First-principles data

Q: What does vdW-DF3-opt2, under hydrostatic pressure give for wolframite-type magnesium tungsten oxide?
A: The bulk modulus is 142 GPa.
Experiment gives MgWO4 (P2/c) a bulk modulus of 144 GPa (single crystal, high-pressure single-crystal diffraction of Macavei and Schulz).

Task: estimate the PET-OMat, Reuss's bound at 300 K, on a structure that the potential relaxed and DFT didn't result for orthorhombic europium manganite.
Answer: bulk modulus 134 GPa
Experimentally, it has a bulk modulus of 170 GPa (orthorhombic perovskite, 300 K, synchrotron powder XRD in diamond anvil cell).

Q: What does OFR2, Reuss's bound, as under hydrostatic pressure give for AgAuTe4 in P2/c?
A: The bulk modulus is 33 GPa.
When AgAuTe4 (P2/c) is measured, the bulk modulus is 41.1 GPa (low-pressure monoclinic P2/c, single crystal, 300 K, high-pressure XRD).

Q: What does rVV10 give for calcite-type zinc carbonate?
A: The bulk modulus is 124 GPa.
When ZnCO3 (R-3c) is measured, the bulk modulus is 124 GPa.

Q: What does r²SCAN+rVV10 give for rock-salt EuSe in Fm-3m?
A: The bulk modulus is 50 GPa.
In experiments on EuSe (Fm-3m), the bulk modulus is 52 GPa (298 K).

Q: What does AM05 give for uraninite (uranium(IV) oxide)?
A: The bulk modulus is 218 GPa.
As measured, it has a bulk modulus of 212.7 GPa (fluorite, single crystal, from stiffness constants).

Task: estimate the optB86b-vdW, Reuss's bound, as under hydrostatic pressure result for α-BiBO.
Answer: bulk modulus 21 GPa
In experiments on BiB3O6 (C2), the bulk modulus is 38 GPa (high-pressure powder XRD).

Q: What does MS2 give for chalcopyrite copper indium telluride?
A: The bulk modulus is 51 GPa.
Experimentally, it has a bulk modulus of 36 GPa.

Q: What does revPBE+D3 give for cubic zinc(II) sulfide?
A: The bulk modulus is 78 GPa.
In experiments on ZnS (F-43m), the bulk modulus is 77.6 GPa (zincblende).

Task: estimate the vdW-DF-cx result for rock-salt zirconium monocarbide.
Answer: bulk modulus 234 GPa
Experimentally, it has a bulk modulus of 206 GPa (298 K).

Task: estimate the r²SCANh result for marshite (cuprous iodide).
Answer: bulk modulus 42 GPa
When CuI (F-43m) is measured, the bulk modulus is 36.6 GPa (powder, high-pressure neutron diffraction).

Q: What does r²SCAN+rVV10 give for yttrium nickel borocarbide (YNi₂B₂C) in I4/mmm?
A: The bulk modulus is 198 GPa.
In the lab, it shows a bulk modulus of 200 GPa (298 K, compression under pressure).

Task: estimate the MS2, Reuss's bound, as under hydrostatic pressure result for rhombohedral bismuth(III) telluride.
Answer: bulk modulus 10 GPa
Measurements on Bi2Te3 (R-3m) find a bulk modulus of 32.5 GPa (alpha, rhombohedral tetradymite).

Q: What does vdW-DF-cx give for BaMn₂P₂ in I4/mmm?
A: The bulk modulus is 96 GPa.

Q: What does optB88-vdW, Reuss's bound, as under hydrostatic pressure give for otavite (CdCO3) in R-3c?
A: The bulk modulus is 93 GPa.
Experiment gives it a bulk modulus of 97 GPa (calcite structure, powder, 300 K, high-pressure energy-dispersive XRD).

Task: estimate the AM05 result for orthorhombic perovskite sodium magnesium fluoride.
Answer: bulk modulus 68 GPa
Measurements on NaMgF3 (Pnma) find a bulk modulus of 75.6 GPa (single crystal, Brillouin scattering).

Q: What does r²SCAN+D3 give for rhenium tetraboride (ReB₄) in P6₃/mmc?
A: The bulk modulus is 328 GPa.

Task: estimate the PBEsol result for NZP-type RbTi₂(PO₄)₃.
Answer: bulk modulus 121 GPa
In the lab, it shows a bulk modulus of 104 GPa (R-3c, single crystal, high-pressure single-crystal XRD).

Q: What does HSE06+D3 give for Cs in Im-3m?
A: The bulk modulus is 2 GPa.
As measured, it has a bulk modulus of 2.1 GPa (bcc).

Q: What does r²SCAN+D4 give for Bi₂Ge₃O₉ in P6₃/m?
A: The bulk modulus is 55 GPa.

Task: estimate the PBEsol, Reuss's bound at 300 K, on the crystal relaxed again in that result for Hf2SnC MAX phase in P63/mmc.
Answer: bulk modulus 144 GPa
In experiments on it, the bulk modulus is 169 GPa (MAX phase).

Task: estimate the PBEsol result for Sr(NO3)2 in Pa-3.
Answer: bulk modulus 35 GPa
When it is measured, the bulk modulus is 33.7 GPa (at 293 K).

Task: estimate the vdW-DF3-opt2 result for B1 lithium hydride.
Answer: bulk modulus 35 GPa
As measured, it has a bulk modulus of 35.3 GPa (polycrystal, 298 K, isothermal, 6Li isotope, Born-Mayer fit, static compression).

Task: estimate the revPBE result for ErVO4 in I41/amd.
Answer: bulk modulus 123 GPa
When it is measured, the bulk modulus is 134 GPa (single crystal, single-crystal XRD in helium).